DFT results

1. AlRe2Si (P4mm, no. 99): r2SCAN net magnetic moment μ 0.00 μB per atom
2. YbNi2GeP (I4mm): r2SCAN calculated density 8.86 g cm⁻³, energy relative to competing phases -7 meV/atom, cohesion energy 4.56 eV/atom, total density of states (TDOS) at EF 0.72 per eV per atom
3. Ruddlesden-Popper Ti3Ca4O10: r2SCAN high-frequency relative permittivity 5.08, min. optical phonon freq. (Γ point) 44 cm-1, max. Gamma-point phonon frequency (incl. LO/TO splitting) 807 cm-1, average frequency ω_avg of the polar lattice vibrations 65 cm-1
4. GaCa3N3 (Imm2, no. 44): r2SCAN cell volume per atom 16.4 Å^3/atom
5. In2ZnSe4 (Amm2, no. 38): r2SCAN effective hole mass mh* along the direction of largest mass 4.80 m_e, density of states effective mass of holes mdh 1.14 m_e, vertical energy spacing from the valence band edge to the next band below 0.89 eV, smallest separation ΔE_min to the next band for near-edge hole states 0.78 eV
6. Cr2BaAs2 (I4/mmm, no. 139): r2SCAN calculated density 5.75 g cm⁻³, energy relative to competing phases -62 meV/atom, cohesion energy 3.69 eV/atom, total density of states (TDOS) at EF 0.56 per eV per atom
7. CdNaP (Pnma, no. 62): optB86b-vdW cell volume per atom 20.9 Å^3/atom
8. TiZrB2C (R3m, no. 160): PBEsol room-temperature resistivity 6.9 micro-ohm cm
9. PaCsF6 (R-3, no. 148), gap: G0W0: the Bethe-Salpeter equation (on r2SCAN's bands, from G0W0's gap) calculated excitation energy of the lowest bright exciton (using the G0W0 quasiparticle gap) 7.44 eV
10. beta-AlLiH4: r2SCAN cell volume per atom 8.9 Å^3/atom; vs observed: AlLiH4 (P21/c): volume 11.47 Å³/atom (diffraction)
11. LiGaTeCl2 (Pmn21): r2SCAN+rVV10 cell volume per atom 26.3 Å^3/atom
12. CaKSb (P4/nmm, no. 129): HSE06 calculated smallest direct band-gap energy Eg,dir 2.43 eV
13. Al2Nb3C (P4132, no. 213): r2SCAN majority-minus-minority spin polarisation of the current 0.0 %, minimum plasma frequency over all directions 2.13 eV, ωp (maximum over directions) 2.13 eV, ρ0λ 34.5 10⁻¹⁶ Ω m², ρλ figure of merit along the optimum axis 34.5 10⁻¹⁶ Ω m², ρλ figure of merit along the least favorable axis 34.5 10⁻¹⁶ Ω m²
14. SiP2O7 (P21/c, no. 14): r2SCAN high-frequency relative permittivity 2.91, frequency of the lowest-lying optical mode 159 cm-1, max. Gamma-point phonon frequency (incl. LO/TO splitting) 1309 cm-1, dielectric factor 1/ε∞ − 1/ε0 in the Fröhlich coupling 0.220
15. LaI3 (P63/m, no. 176): r2SCAN+rVV10 enthalpy of formation -1.76 eV/atom; vs observed: LaI3 (Cmcm): formation enthalpy -699 kJ/mol (298 K)
16. InTlCl2 (C2/m, no. 12): vdW-DF-cx calculated density 5.63 g cm⁻³